Calculated properties

Within r2SCAN+rVV10, BaScO₃ (Pm-3m) is found to have a largest atomic magnetic moment of 0.34 μB, a magnetization of 0.16 T, an absolute DOS spin polarization at EF of 100 % and an energy gain of the FM state over the most stable alternative spin configuration of 24 meV per magnetic atom. Within r²SCAN, V2Ga5 (P4/mbm) is found to have a largest atomic magnetic moment of 1.74 μB, a magnetization of 0.00 T, an absolute DOS spin polarization at EF of 0.00 % and an energy gain of the FM state over the most stable alternative spin configuration of -125 meV per magnetic atom. Within GGA-PBEsol, Fe₃GaSi₂ (P6/mmm) is found to have a largest atomic magnetic moment of 1.46 μB, a magnetization of 0.00 T, an absolute DOS spin polarization at EF of 0.00 % and an energy gain of the FM state over the most stable alternative spin configuration of -18 meV per magnetic atom. NiPtO₂ (R-3m) was studied in r2SCAN+U, where its largest atomic magnetic moment equals 1.39 μB, its magnetization equals 0.28 T, its absolute DOS spin polarization at EF equals 79 % and its energy gain of the FM state over the most stable alternative spin configuration equals 57 meV per magnetic atom. Within r²SCAN, Lu₂Co₂O₇ (Fd-3m) is found to have a largest atomic magnetic moment of 0.93 μB, a magnetization of 0.00 T and an energy gain of the FM state over the most stable alternative spin configuration of -7 meV per magnetic atom. SrLu7W8O32 (P1) was studied in r2SCAN+U (remark: the magnetic order is undecided), where its largest atomic magnetic moment equals 0.41 μB and its magnetization equals 0.02 T. Within r²SCAN, brown phase BaNd₂CuO₅ (remark: 4f moments left out; the magnetic order is undecided) is found to have a largest atomic magnetic moment of 0.61 μB, a magnetization of 0.09 T and an energy gain of the FM state over the most stable alternative spin configuration of 0.0 meV per magnetic atom. Hf5Sn2 (R-3m) was studied in r²SCAN (remark: the magnetic order is undecided), where its largest atomic magnetic moment equals 0.28 μB, its magnetization equals 0.00 T, its absolute DOS spin polarization at EF equals 0.00 % and its energy gain of the FM state over the most stable alternative spin configuration equals -2 meV per magnetic atom. Ca₇CuPt₂₄O₄₈ (Cmmm) was studied in r²SCAN (remark: the magnetic order is undecided), where its largest atomic magnetic moment equals 0.55 μB, its magnetization equals 0.01 T and its energy gain of the FM state over the most stable alternative spin configuration equals 0.0 meV per magnetic atom. Zn₂FeV₃O₁₁ (P-1) was studied in HSE, where its largest atomic magnetic moment equals 3.97 μB, its magnetization equals 0.00 T and its energy gain of the FM state over the most stable alternative spin configuration equals -7 meV per magnetic atom. Within r2SCAN+U, triclinic nickel metavanadate (remark: the magnetic order is undecided) is found to have a largest atomic magnetic moment of 1.67 μB, a magnetization of 0.24 T and an energy gain of the FM state over the most stable alternative spin configuration of -1 meV per magnetic atom. Within r²SCAN, Y3Tl (Pm-3m) is found to have a largest atomic magnetic moment of 0.43 μB, a magnetization of 0.19 T, an absolute DOS spin polarization at EF of 71 % and an energy gain of the FM state over the most stable alternative spin configuration of 16 meV per magnetic atom. SrBiMnFeO6 (R3) was studied in HSE, where its largest atomic magnetic moment equals 3.98 μB and its magnetization equals 0.81 T. Ne₆₃Li (Fm-3m) was studied in r²SCAN (remark: the magnetic order is undecided), where its largest atomic magnetic moment equals 0.35 μB and its magnetization equals 0.01 T. Within r2SCAN+rVV10, MnCr₂Se₄ (C2/m) is found to have a largest atomic magnetic moment of 4.27 μB, a magnetization of 0.00 T and an energy gain of the FM state over the most stable alternative spin configuration of -17 meV per magnetic atom. Within r²SCAN, FeNi₁₂Ge₃ (P4/mmm) (remark: the magnetic order is undecided) is found to have a largest atomic magnetic moment of 3.24 μB, a magnetization of 0.43 T, an absolute DOS spin polarization at EF of 54 % and an energy gain of the FM state over the most stable alternative spin configuration of 1 meV per magnetic atom. Zr₂Mn₃Ni₄ (C2/m) was studied in r²SCAN (remark: the magnetic order is undecided), where its largest atomic magnetic moment equals 3.11 μB, its magnetization equals 0.00 T, its absolute DOS spin polarization at EF equals 0.00 % and its energy gain of the FM state over the most stable alternative spin configuration equals -146 meV per magnetic atom. InMoO₃ (P2₁/m) was studied in r2SCAN+U+rVV10, where its largest atomic magnetic moment equals 1.74 μB and its magnetization equals 0.00 T. Within r2SCAN+U, La₈Cu₇AsO₂₄ (Pm-3m) is found to have a largest atomic magnetic moment of 0.80 μB, a magnetization of 0.00 T and an absolute DOS spin polarization at EF of 85 %. CeRhSi₂ (Cmcm) was studied in r²SCAN, where its largest atomic magnetic moment equals 0.77 μB, its magnetization equals 0.00 T, its absolute DOS spin polarization at EF equals 0.00 % and its energy gain of the FM state over the most stable alternative spin configuration equals -5 meV per magnetic atom. FeZn₆ (Fm-3m) was studied in r²SCAN, where its largest atomic magnetic moment equals 2.32 μB, its magnetization equals 0.00 T, its absolute DOS spin polarization at EF equals 0.00 % and its energy gain of the FM state over the most stable alternative spin configuration equals -10 meV per magnetic atom. Th₃Al₄ (Immm) was studied in r2SCAN+rVV10 (remark: the magnetic order is undecided), where its largest atomic magnetic moment equals 0.18 μB, its magnetization equals 0.07 T, its absolute DOS spin polarization at EF equals 9 % and its energy gain of the FM state over the most stable alternative spin configuration equals 2 meV per magnetic atom. Within r2SCAN+rVV10, Bi₇TiSb₂₄Se₄₈ (Cm) (remark: the magnetic order is undecided) is found to have a largest atomic magnetic moment of 0.85 μB, a magnetization of 0.01 T and an energy gain of the FM state over the most stable alternative spin configuration of 0.0 meV per magnetic atom. Within HSE, Ca3ZnV12O32 (C2/m) (remark: the magnetic order is undecided) is found to have a largest atomic magnetic moment of 0.77 μB, a magnetization of 0.07 T and an energy gain of the FM state over the most stable alternative spin configuration of 0.0 meV per magnetic atom. Nd₂NiCoO₆ (P2₁/c) was studied in r²SCAN (remark: 4f moments left out), where its largest atomic magnetic moment equals 1.46 μB, its magnetization equals 0.31 T and its energy gain of the FM state over the most stable alternative spin configuration equals 38 meV per magnetic atom. When BaCoO3 (P63/mmc) is measured, the ordered moment is 0.53 μB (for Co, by neutron diffraction, on a powder). Within r²SCAN, 2H-barium cobaltite (remark: the magnetic order is undecided) is found to have a largest atomic magnetic moment of 0.77 μB, a magnetization of 0.18 T, an absolute DOS spin polarization at EF of 100 % and an energy gain of the FM state over the most stable alternative spin configuration of 2.4 meV per magnetic atom. Measurements on CeC2 (I4/mmm) find an ordered moment of 1.74 μB (tetragonal, for Ce, 4.2 K). Within r2SCAN+rVV10, tetragonal cerium dicarbide (I4/mmm) is found to have a largest atomic magnetic moment of 0.68 μB, a magnetization of 0.00 T, an absolute DOS spin polarization at EF of 0.00 % and an energy gain of the FM state over the most stable alternative spin configuration of -15 meV per magnetic atom. Within r²SCAN, Fe₈Al₃ (C2/m) is found to have a largest atomic magnetic moment of 2.69 μB, a magnetization of 1.71 T, an absolute DOS spin polarization at EF of 29 % and an energy gain of the FM state over the most stable alternative spin configuration of 64 meV per magnetic atom. Within r2SCAN+rVV10, CrMo₇S₁₆ (P-6m2) is found to have a largest atomic magnetic moment of 0.79 μB, a magnetization of 0.00 T and an energy gain of the FM state over the most stable alternative spin configuration of -6 meV per magnetic atom. Within r²SCAN, La₃NiPt (P2₁/m) (remark: the magnetic order is undecided) is found to have a largest atomic magnetic moment of 0.06 μB, a magnetization of 0.01 T, an absolute DOS spin polarization at EF of 13 % and an energy gain of the FM state over the most stable alternative spin configuration of 2 meV per magnetic atom. Within r²SCAN, U2Os3Al (R-3m) (remark: the magnetic order is undecided) is found to have a largest atomic magnetic moment of 1.45 μB, a magnetization of 0.00 T, an absolute DOS spin polarization at EF of 0.00 % and an energy gain of the FM state over the most stable alternative spin configuration of -1 meV per magnetic atom. Within r2SCAN+rVV10, Ni₂Te₄I (C2) (remark: the magnetic order is undecided) is found to have a largest atomic magnetic moment of 0.71 μB, a magnetization of 0.06 T and an absolute DOS spin polarization at EF of 45 %.